Simulation summary

rhombohedral Ta2Nb3P5 (R-3m) by PET-OMAD-S (machine-learned potential) -> elastic constant C44 110.5 GPa, Poisson's ratio (Hill average) 0.329, longitudinal speed of sound in a polycrystal 5.659 km/s, transverse speed of sound in a polycrystal 2.860 km/s, elastic Debye temperature 378.9 K
orthorhombic GaAl2B2As5 (Imm2), -1% uniaxial deformation along [100] by PBEsol -> computed band gap 0.29 eV
rhombohedral Zn2SnGeO6 (R3) by PBEsol -> volume 10.4 Å³/atom
monoclinic nickel tungstate, under uniaxial strain of +3% in the [100] direction, other dimensions fixed by LDA+U (remark: not the ground state) -> largest spin moment on one atom 1.784 μB; vs experiment: NiWO4 (P2/c): ordered moment = 2.25 μB (for Ni, by neutron diffraction, on a single crystal)
1T-platinum diselenide, +2.4% biaxial strain parallel to (0001), zero out-of-plane strain by PBE+D3(BJ) -> lowest optical phonon at the zone centre (negative if imaginary) 151.3 cm⁻¹
monoclinic Ta2N2PI (Pc) by PBE+D3(BJ) -> mean distance from the I site to its first shell of neighbours 2.815 Å
orthorhombic CdZn2S2Se (Imm2) by HSE06@PBE -> computed band gap 2.25 eV
trigonal GeSi4C5 (P3m1), (0001) plane strained biaxially by +0.5% by PET-MAD-S 1.6+D3(BJ) (machine-learned potential) -> energy relative to the unstrained cell 0.922 meV/atom, mean in-plane stress, positive in tension 2.756 GPa